[MACE-MPA-0 (machine-learned potential)] bcc niobium, P = 4 GPa: volume = 17.8 Å³ per atom [experiment: Nb (Im-3m) at ambient pressure: volume = 17.98 Å³/atom (diffraction)]
[DFT-PBEsol] Sc2InAlN4 (C2/m): formation energy = -1.50 eV per atom
[MACE-MPA-0 (machine-learned potential)] HfTa3Si4 (Pm): lowest optical phonon at the zone centre (negative if imaginary) = 79.50 cm⁻¹
[PBE+D3(BJ)] CuPt-ordered InGaSb2 (R3m), -2.4% biaxial strain in the (0001) plane, other dimensions held: energy relative to the unstrained cell = 13.24 meV/atom, mean in-plane stress, positive in tension = -2.884 GPa
[DFT (r2SCAN)] NbSSe (P63mc), using the MoSSe cell parameters: theoretical band gap = 0.00 eV
[SCAN] zinc-blende beryllium selenide: theoretical band gap = 3.11 eV [experiment: band gap = 4.0 eV]
[HSE06@PBE] La3YO6 (Pm), -1% isotropic strain within the (001) plane: theoretical band gap = 5.51 eV
[DFT (LDA)] GaAlN2 (R3m), +3% biaxial strain in the (11-20) plane: energy relative to the unstrained cell = 25.82 meV/atom, mean in-plane stress, positive in tension = 12.42 GPa
[DFT (r2SCAN)] Ga2AlSb3 (C2/m): theoretical band gap = 0.00 eV
[HSE06@PBE] Ge3SiO8 (C2/m), +2.25% uniaxial strain along [100]: theoretical band gap = 4.11 eV
[DFT-PBE] Mn3Pt2Si (I-42d): volume = 15.2 Å³ per atom
[hybrid DFT (HSE06)] Mn3IrP (P-4m2): theoretical band gap = 0.00 eV
[rev-vdW-DF2] WVSeTe3 (P3m1): volume = 24.0 Å³ per atom
[PBE+D3(BJ)] 1T-platinum diselenide, -2% isotropic strain within the (0001) plane: lowest optical phonon at the zone centre (negative if imaginary) = 164.7 cm⁻¹
[DFT-PBEsol] ZrNiSi2 (Pmn21), +1.6% isotropic strain within the (001) plane: theoretical band gap = 0.00 eV
[DFT (r2SCAN)] barium pyrovanadate (Ba2V2O7) (Cmcm): net magnetic moment = 0.00 μB per atom